DFT results

Task: estimate the PBEsol result for Ta6V7 (R-3m).
Answer: elastic constant C33 299.1 GPa, elastic constant C44 57.47 GPa, Poisson's ratio (Hill average) 0.375, longitudinal speed of sound in a polycrystal 4.874 km/s, transverse speed of sound in a polycrystal 2.178 km/s and elastic Debye temperature 294.9 K

Q: What does r2SCAN+D4 give for MgAl2B6 (P6/mmm)?
A: The density of states within about 0.2 eV of the Fermi level is 0.084 states/eV per atom.

Task: estimate the r2SCAN result for In at the Hf position (15-fold site) in hexagonal Hf$_{5}$Si$_{3}$ (P6$_{3}$/mcm) (1/20 substitution).
Answer: lattice constant a 7.855 Å, lattice constant c 5.508 Å, mean distance from the doped site to its 15 nearest neighbours 3.226 Å and change in volume per atom 0.242 %

Task: estimate the r2SCAN result for orthorhombic Ir$_{4}$Mg$_{3}$Si (Fmmm).
Answer: density of states within about 0.4 eV of the Fermi level 0.336 states/eV per atom

Q: What does HSE06 give for Ag at the Zr position (8-fold site) in tetragonal Zr$_{3}$GeO$_{8}$ (I-42m) (1/6 substitution)?
A: The calculated widest gap near the Fermi level is 4.028 eV, the calculated gap between filled and empty levels is 0.479 eV, the net spin moment of the cell is 1 μB and the largest spin moment on one atom is 0.267 μB.

Task: estimate the SG4 result for hexagonal SnBr$_{2}$ (P6$_{3}$/m).
Answer: calculated band gap 2.41 eV
Measurements on SnBr2 (Pnma) find a band gap of 3.5 eV (single crystal, 300 K, optical absorption).

Q: What does r2SCAN give for Cu at the Mg position in tetragonal MgC$_{2}$ (P4$_{2}$/mnm) (1/16 substitution)?
A: The lattice constant a is 3.922 Å, the lattice constant c is 4.918 Å, the mean distance from the doped site to its 2 nearest neighbours is 1.952 Å and the change in volume per atom is -1.047 %.

Q: What does r2SCAN+SOC give for V substituting for Ta in Ti3TaIn2 (P4/mmm) (1 in 4)?
A: The density of states within about 0.4 eV of the Fermi level is 0.808 states/eV per atom.

Q: What does r2SCAN+SOC give for a neutral Ba vacancy (13-fold site) in Ba4Ag2Ga (R-3m) (28-atom cell, from the pure elements) (remark: doubtful: it includes the strain energy of another functional's geometry)?
A: The defect formation energy is 1.84 eV.

Q: What does rMS-RPBEl give for Hf at the Nb position (next to 2 Cu and 12 Nb) in tetragonal Nb$_{3}$Cu$_{2}$ (I4/mmm) (1/15 substitution) (remark: doubtful: it includes the strain energy of another functional's geometry)?
A: The substitution energy is 0.50 eV.

Q: What does HSE06 give for orthorhombic Pb$_{4}$Sn$_{2}$S$_{3}$Se$_{3}$ (Pmm2)?
A: The calculated widest gap near the Fermi level is 0.263 eV and the calculated gap between filled and empty levels is 0.263 eV.

Task: estimate the HSE06 result for orthorhombic Al$_{3}$B$_{2}$P$_{5}$ (Imm2).
Answer: calculated band gap 1.31 eV

Task: estimate the PBEsol result for orthorhombic ZnGePAs (I2$_{1}$2$_{1}$2$_{1}$).
Answer: bulk modulus 76 GPa

Task: estimate the r2SCAN result for a neutral Ru vacancy defect (next to 6 Ru, 7 Si and 1 Ti) in monoclinic TiRu$_{6}$Si$_{5}$ (C2/m) (cell size N$_{atoms}$ = 36).
Answer: mean outward shift of the defect site's first shell of neighbours -0.063 Å and largest shift of a host atom 0.148 Å

Q: What does SevenNet-0 (machine-learned potential) give for tetragonal CeRh$_{2}$Ge$_{2}$(100) (I4/mmm) (thickness t = 6.2 Å)?
A: The surface energy is 1.20 J/m².

Q: What does r2SCAN give for a neutral S-on-As antisite defect (site 1 of 2) in rhombohedral Y$_{8}$SiAs$_{4}$S$_{3}$ (R-3m) (relative to the pure elements, supercell of 32 atoms)?
A: The defect formation energy is -0.92 eV.

Task: estimate the r2SCAN+D4 result for a neutral Br vacancy defect (site 2 of 3) in monoclinic Li$_{3}$LuBr$_{6}$ (C2) (relative to the pure elements, supercell of 30 atoms).
Answer: defect formation energy 4.56 eV

Task: estimate the r2SCAN result for Pb substituting for Nb in HfNb2Mo8 (C2/m) (25% Pb).
Answer: lattice constant a 16.46 Å, lattice constant b 3.204 Å, lattice constant c 7.200 Å, mean distance from the doped site to its 14 nearest neighbours 3.000 Å and change in volume per atom 1.388 %

Task: estimate the r2SCAN result for a neutral Si vacancy defect (site 3 of 4) in tetragonal Ge$_{5}$Si$_{7}$ (P-4m2) (cell size N$_{atoms}$ = 48).
Answer: mean outward shift of the defect site's first shell of neighbours -0.091 Å and largest shift of a host atom 0.150 Å

Task: estimate the EAM (force field) result for tetragonal Cu$_{8}$Al (I4/mmm).
Answer: bulk modulus 144 GPa

Task: estimate the r2SCAN result for a neutral Pd vacancy defect in tetragonal ZrPd$_{2}$Ag (P4/mmm) (relative to the pure elements, supercell of 32 atoms).
Answer: defect formation energy 2.11 eV

Q: What does r2SCAN-L give for monoclinic MgAg$_{3}$ZnGa (P2$_{1}$/m)?
A: The density of states within about 0.4 eV of the Fermi level is 0.277 states/eV per atom.

Q: What does r2SCAN+D3(BJ)-ATM give for a neutral O vacancy defect in tetragonal Rb$_{5}$AgO$_{2}$Te (P4/mmm) (cell size N$_{atoms}$ = 36)?
A: The calculated widest gap near the Fermi level is 0.773 eV and the calculated gap between filled and empty levels is 0.659 eV.

Task: estimate the PBEsol result for monoclinic Zr$_{2}$N$_{2}$O(110) (C2/m) (thickness t = 11.7 Å).
Answer: electron affinity 3.46 eV